hexagonal LuCuO2 (space group P63/mmc, no. 194), -1.5% biaxial strain parallel to (10-10) by r2SCAN (remark: without LO-TO splitting) -> highest zone-center phonon frequency 773 cm⁻¹
Na3Ag3Sb2 (space group R-3m) by HSE06 (remark: doubtful) -> mean electron effective mass 0.18 electron masses
orthorhombic ordered Sc0.25Al0.75N (space group Amm2, no. 38) by HSE06 -> density 3.210 g/cm³, mean distance to the nearest neighbour 1.896 Å, lattice constant a 3.188 Å, lattice constant b 7.568 Å, lattice constant c 7.800 Å, mean distance from Al to its 4 nearest neighbours 1.908 Å
Sc2AgP2O (space group C2/m) by PBEsol -> volume 15.6 Å³ per atom
tetragonal ordered CdS0.25Se0.75 (space group P-4m2, no. 115) by r2SCAN -> density 5.338 g/cm³, mean distance to the nearest neighbour 2.618 Å, lattice constant a 4.295 Å, lattice constant c 12.12 Å, mean distance from the Cd site to its 4 nearest neighbours 2.629 Å
rhombohedral Ra2LaSbO6 (space group R-3, no. 148), at the lattice parameters of Ra2LaBiO6 by PBEsol -> mean distance to the nearest neighbour 2.277 Å, mean distance from the Sb site to its 6 nearest neighbours 2.035 Å
ZrSn2S2Se4 (space group C2/m), at 2 GPa by HISS -> calculated band gap 1.06 eV
Ti2V3C4 (space group C2/m), at 4 GPa by r2SCAN -> lattice constant a 9.744 Å, lattice constant b 2.943 Å, lattice constant c 7.228 Å, density 5.421 g/cm³, mean distance to the nearest neighbour 2.015 Å, shortest distance from C to its first shell of neighbours 1.965 Å
monoclinic Cu2CdSiSSe3 (space group Cm, no. 8), under uniaxial strain of +0.8% in the [100] direction by r²SCAN+rVV10 -> volume 21.3 Å³ per atom
Ga7AlS8 (space group P3m1), +0.5% uniaxial strain along [11-20] by r²SCAN+rVV10 -> volume 21.6 Å³ per atom
tetragonal MgTiGa2 (space group P4/mmm, no. 123), ε = +1.6% along [001], all other strain components zero by r2SCAN -> lowest optical phonon at the zone centre (negative if imaginary) 143.9 cm⁻¹
Cd2InAl3O8 (space group R-3m), on the lattice of Zn2InAl3O8 by AM05 -> calculated band gap 2.45 eV
cubic TiVMoPt (space group F-43m, no. 216) by optB88-vdW -> calculated band gap 0.00 eV
Ga3NSb2 (space group I-4m2) by HSE06 (remark: without LO-TO splitting) -> highest zone-center phonon frequency 382 cm⁻¹
monoclinic Y2GaCu3O6 (space group C2/m, no. 12) by MACE-MPA-0 (machine-learned potential) -> formation energy -2.10 eV per atom
TiNi2 (space group Fd-3m), +0.8% uniaxial strain along [001] by HSE06 -> volume 12.2 Å³ per atom
tetragonal Ba2AlTaO6 (space group P4/mmm, no. 123) by r2SCAN (remark: doubtful) -> hole mass (harmonic mean over directions) 1.454 m_e
rhombohedral HgZn4S4Te (space group R3m, no. 160) by Stillinger-Weber (force field) -> volume 22.7 Å³ per atom
tetragonal CaAu2Ge2 (space group I4/mmm, no. 139), at the lattice parameters of CaPd2Ge2 by r²SCAN-L -> density of states within about 0.2 eV of the Fermi level 0.268 states/eV per atom
cubic MnAlTe (space group F-43m, no. 216) by MACE-MPA-0 (machine-learned potential) (remark: not the ground state; without LO-TO splitting) -> highest zone-center phonon frequency 99 cm⁻¹
4H-SiC by PBEsol -> shear modulus (Hill average) 186.1 GPa, Young's modulus (Hill average) 436.6 GPa, elastic constant C11 497.7 GPa, elastic constant C12 114.3 GPa, elastic constant C13 58.27 GPa [measured: Young's modulus 440 GPa (4-layer polytype, ceramic, mixed 4H/6H, powder with 0.22 wt% O, 3.19 g/cm3), C11 502 GPa (hexagonal (4H, 6H), single crystal, one value given for both 4H and 6H), C12 95 GPa (hexagonal (4H, 6H), single crystal, one value given for both 4H and 6H), C13 52 GPa (4H, 300 K); SiC (alpha, P63mc): shear modulus 180 GPa (ceramic, 298 K, sintered, nearly fully dense, B and C sintering aids)]
rhombohedral Ca3Ta2O8 (space group R-3m, no. 166) by r2SCAN -> lowest optical phonon at the zone centre (negative if imaginary) -85.55 cm⁻¹, mean electronic relative permittivity 3.405, long-wavelength refractive index (mean over directions) 1.845, birefringence (extraordinary less ordinary index) 0.039
orthorhombic BaY (space group Pmmn, no. 59) by HSE06 -> density of states within about 0.2 eV of the Fermi level 1.206 states/eV per atom, mean Fermi velocity 2.623 10⁵ m/s
tetragonal ZrSi2 (space group I4/mmm, no. 139) by r²SCAN+rVV10 -> volume 16.3 Å³ per atom [measured: ZrSi2 (Cmcm): volume 16.79 Å³/atom (diffraction)]
antiperovskite Co4N, +2.4% biaxial strain parallel to (001) by r²SCAN+rVV10 -> calculated band gap 0.00 eV
tetragonal CaScSe2 (space group P4/mmm, no. 123) by rSCAN (remark: doubtful: it includes the strain energy of another functional's geometry) -> formation energy -1.98 eV per atom
rhombohedral ordered InAs0.25Sb0.75 (space group R3m, no. 160), at the lattice parameters of In4PSb3 by HSE06 -> calculated band gap 0.00 eV
cubic LaAu3B (space group Pm-3m, no. 221) by PET-OMAD-S (machine-learned potential) -> shear modulus (Hill average) 24.21 GPa, Young's modulus (Hill average) 67.92 GPa, elastic constant C11 164.2 GPa, elastic constant C12 92.42 GPa, elastic constant C44 18.51 GPa, Poisson's ratio (Hill average) 0.403
monoclinic Li2BiSbSe4 (space group P2/m, no. 10) by r2SCAN (remark: doubtful) -> mean electronic relative permittivity 11.43, long-wavelength refractive index (mean over directions) 3.381
HfZr2Se6 (space group P-31m) by PET-OMat-S+D3(BJ) (machine-learned potential) -> volume 24.3 Å³ per atom
rhombohedral ZnRhF6 (space group R-3, no. 148), +0.8% biaxial strain parallel to (0001) by r2SCAN -> lattice constant a 5.018 Å, lattice constant c 13.58 Å, density 4.747 g/cm³, mean distance to the nearest neighbour 1.932 Å, shortest distance from Rh to its first shell of neighbours 1.920 Å, longest distance from Rh to its first shell of neighbours 1.920 Å
orthorhombic InGaAl2N4 (space group Amm2, no. 38) by LDA -> volume 11.5 Å³ per atom